Calculated properties

Crystal, Symmetry, Case, Functional, Remark, Result, expt.
Sc4InN5, Immm, -, PET-OMat-S (machine-learned potential), -, shear modulus (VRH average) 128.5 GPa; isotropic Young's modulus in the Voigt–Reuss–Hill (VRH) scheme 313.6 GPa, -
Pd3Fe, Pmmn, -, MACE-MPA-0 (machine-learned potential), -, shear modulus (VRH average) 50.21 GPa; isotropic Young's modulus in the Voigt–Reuss–Hill (VRH) scheme 136.8 GPa; relative energy vs. the Pm-3m polymorph 9.36 meV/atom; ν (Hill average) 0.362; aggregate compressional wave velocity VP 4.691 km s⁻¹; transverse elastic wave velocity in the polycrystal 2.182 km s⁻¹, -
B2NP, P-6m2, -, rVV10, -, shear modulus (VRH average) 39.44 GPa; isotropic Young's modulus in the Voigt–Reuss–Hill (VRH) scheme 103.0 GPa; stiffness matrix element C11 414.1 GPa; stiffness matrix element C12 224.5 GPa; stiffness matrix element C13 -0.06 GPa; stiffness matrix element C33 33.98 GPa, -
B2 NiSi, -, -, MACE-MPA-0 (machine-learned potential), -, shear modulus (VRH average) 16.25 GPa; isotropic Young's modulus in the Voigt–Reuss–Hill (VRH) scheme 47.23 GPa; stiffness matrix element C11 172.8 GPa; stiffness matrix element C12 166.1 GPa; stiffness matrix element C44 39.50 GPa; ν (Hill average) 0.453, NiSi (Pnma): Young's modulus 132 GPa (average in polycrystalline thin film)
InGaSb2, P3m1, -, PET-OMat-S (machine-learned potential), -, shear modulus (VRH average) 20.95 GPa; isotropic Young's modulus in the Voigt–Reuss–Hill (VRH) scheme 53.35 GPa; stiffness matrix element C11 68.41 GPa; stiffness matrix element C12 27.88 GPa; stiffness matrix element C13 19.28 GPa; stiffness matrix element C33 83.21 GPa, -
Mo5B6, Cmmm, -, SevenNet-0 (machine-learned potential), -, shear modulus (VRH average) 52.83 GPa; isotropic Young's modulus in the Voigt–Reuss–Hill (VRH) scheme 148.5 GPa; ν (Hill average) 0.405; aggregate compressional wave velocity VP 6.379 km s⁻¹; transverse elastic wave velocity in the polycrystal 2.547 km s⁻¹; ΘD (elastic) 397.4 K, -
Ga7AlP6Sb2, Pm, -, MACE-MPA-0 (machine-learned potential), -, shear modulus (VRH average) 36.42 GPa; isotropic Young's modulus in the Voigt–Reuss–Hill (VRH) scheme 92.93 GPa, -
GaN, -, on the lattice of AlN, LDA, -, shear modulus (VRH average) 108.6 GPa; isotropic Young's modulus in the Voigt–Reuss–Hill (VRH) scheme 290.7 GPa; stiffness matrix element C11 456.8 GPa; stiffness matrix element C12 241.3 GPa; stiffness matrix element C13 202.6 GPa, "unstrained GaN (P63mc): shear modulus 118 GPa, Young's modulus 320 GPa; unstrained GaN (wurtzite, P63mc): C11 374 GPa, C12 141 GPa (300 K), C13 110 GPa (298 K)"
BeMgO2, P3m1, -, SevenNet-0 (machine-learned potential), -, shear modulus (VRH average) 47.98 GPa; isotropic Young's modulus in the Voigt–Reuss–Hill (VRH) scheme 128.7 GPa; stiffness matrix element C11 191.7 GPa; stiffness matrix element C12 107.0 GPa; stiffness matrix element C13 87.07 GPa; stiffness matrix element C33 282.6 GPa, -
LiBaTiH6, F-43m, -, PET-OMat-S (machine-learned potential), -, shear modulus (VRH average) 16.29 GPa; isotropic Young's modulus in the Voigt–Reuss–Hill (VRH) scheme 41.52 GPa; stiffness matrix element C11 45.65 GPa; stiffness matrix element C12 23.13 GPa; stiffness matrix element C44 20.87 GPa; ν (Hill average) 0.274, -
cubic CsPbBr3, Pm-3m, -, PBEsol, -, shear modulus (VRH average) 8.71 GPa; isotropic Young's modulus in the Voigt–Reuss–Hill (VRH) scheme 23.06 GPa; stiffness matrix element C11 52.40 GPa; stiffness matrix element C12 6.44 GPa; stiffness matrix element C44 3.93 GPa, "C44 2.45 GPa (at 420 K, by inelastic neutron scattering, on a single crystal); CsPbBr3 (Pnma): Young's modulus 15.8 GPa"
YRu2RhSi2, Cmmm, -, PET-OMat-S (machine-learned potential), -, shear modulus (VRH average) 91.76 GPa; isotropic Young's modulus in the Voigt–Reuss–Hill (VRH) scheme 235.1 GPa, -
CdHgSSe, P3m1, -, PBE, doubtful, shear modulus (VRH average) 14.17 GPa; isotropic Young's modulus in the Voigt–Reuss–Hill (VRH) scheme 38.61 GPa; stiffness matrix element C11 66.70 GPa; stiffness matrix element C12 40.85 GPa; stiffness matrix element C13 32.23 GPa; stiffness matrix element C33 78.27 GPa, -
MoRu2Al, Fm-3m, -, PET-MAD-S 1.6 (machine-learned potential), -, shear modulus (VRH average) 86.28 GPa; isotropic Young's modulus in the Voigt–Reuss–Hill (VRH) scheme 228.9 GPa; stiffness matrix element C11 324.1 GPa; stiffness matrix element C12 167.8 GPa; stiffness matrix element C44 92.13 GPa; ν (Hill average) 0.327, -
Li2TaSbO6, R-3, -, MACE-MPA-0 (machine-learned potential), -, shear modulus (VRH average) 95.69 GPa; isotropic Young's modulus in the Voigt–Reuss–Hill (VRH) scheme 232.7 GPa; stiffness matrix element C11 255.3 GPa; stiffness matrix element C12 56.61 GPa; stiffness matrix element C13 89.43 GPa; stiffness matrix element C33 247.2 GPa, -
Fe3Pt3PdNi5, Pm, -, EAM (force field), -, shear modulus (VRH average) 51.04 GPa; isotropic Young's modulus in the Voigt–Reuss–Hill (VRH) scheme 139.6 GPa; ν (Hill average) 0.368; aggregate compressional wave velocity VP 4.311 km s⁻¹; transverse elastic wave velocity in the polycrystal 1.972 km s⁻¹; ΘD (elastic) 287.8 K, -